Computed values

Al7N3Sb4 [R3]
functional: PBEsol
minimum optical phonon frequency ω_min at the Γ point (imaginary modes negative): 65.91 1/cm

NbV₃Ni₈ [Immm]
functional: PBEsol
minimum optical phonon frequency ω_min at the Γ point (imaginary modes negative): -72.35 1/cm

MnBeZn₂O₄ [I4̄2m], under uniaxial strain of -1.6% in the [110] direction
functional: PET-OMat-S (machine-learned potential)
minimum optical phonon frequency ω_min at the Γ point (imaginary modes negative): 141.8 1/cm

SnBr₂ [C2/m]
functional: BEEF-vdW
atomic volume: 35.4 A^3/atom

Sr₃Ca₃SnS₈ [R3̄m]
functional: SevenNet-0 (machine-learned potential)
atomic volume: 26.6 A^3/atom

Au₃CuAg₂ [C2/m]
functional: r2SCAN
lattice parameter along the a axis: 9.108 Å
unit-cell edge length b: 3.963 Å
length of lattice vector c: 5.768 Å
mass per unit volume: 14.62 g/cc
average nearest-neighbor distance: 2.815 Å
β angle of the conventional unit cell: 108.2 °

Z-phase TaCrN [P4/nmm], +1.5% biaxial strain in the (001) plane
functional: optB88-vdW
DOS near EF (about ±0.2 eV): 0.388 states/eV per atom
energy relative to the unstrained structure: 11.56 meV atom⁻¹
average of the two in-plane principal stresses (tension taken as positive): 10.40 GPa

In₅GaAsPSb₄ [Cm]
functional: PBEsol
atomic volume: 30.8 A^3/atom

zinc blende MgTe, biaxial ε∥ = -2%, (111) plane
functional: r2SCAN
energy relative to the unstrained structure: 5.702 meV atom⁻¹
average of the two in-plane principal stresses (tension taken as positive): -1.413 GPa

SnGe [P3m1], P = 4.5 GPa
functional: PET-OMat-S (machine-learned potential)
minimum optical phonon frequency ω_min at the Γ point (imaginary modes negative): 25.99 1/cm

Li₄HF₃ [Pm3̄m], shear strain of +0.75% between the [110] and [001] directions
functional: TM
theoretical energy gap: 7.26 eV

TaPd [P4/nmm], -1.6% uniaxial strain along [100]
functional: MS-B86bl
atomic volume: 16.2 A^3/atom

Al₆N₅As [P31m]
functional: PBEsol
static refractive index n(0) averaged over directions: 2.425
birefringence Δn (ne − no): 0.091

TiWCu [I4mm], on the lattice of TiWAl
functional: optB88-vdW
DOS near EF (about ±0.2 eV): 1.182 states/eV per atom
average electron speed at the Fermi level: 2.437 10⁵ m/s

CsCl-type RhAl
functional: r2SCAN
enthalpy of formation: -1.17 eV/atom
measured: formation enthalpy = -212.7 kJ/mol, or -1.102 eV/atom (powder, direct synthesis calorimetry)

BaCa3O4 [Cmmm]
functional: HSE06
theoretical energy gap: 4.33 eV

Sn₃SeS₅ [P3m1], (0001) biaxial strain, ε∥ = +1.5%, ε⊥ = 0
functional: PET-MAD-S 1.6+D3(BJ) (machine-learned potential)
remark: without LO-TO splitting
ω_max(Γ): 355 1/cm

Hf2TaCN [R3m]
functional: SCAN
theoretical energy gap: 0.00 eV

Ga₂Al₂PAs₃ [R3m]
functional: BEEF-vdW
theoretical energy gap: 0.94 eV

ZrSe₂I₂ [C2/m], (001) biaxial strain, ε∥ = +2%, ε⊥ = 0
functional: GW (G0W0@r2SCAN)
theoretical energy gap: 2.37 eV

AgSnSb [F4̄3m], under uniaxial strain of +0.75% in the [001] direction
functional: HSE06
theoretical energy gap: 0.00 eV

Ti₆AuAs₂ [P6̄2m]
functional: WC
DOS near EF (about ±0.2 eV): 0.734 states/eV per atom

Cu₂Au₇ [P3̄1m]
functional: HSE06
compression modulus: 142 GPa

La₃YO [Pm3̄m], P = 0.5 GPa
functional: HSE06
minimum optical phonon frequency ω_min at the Γ point (imaginary modes negative): 94.96 1/cm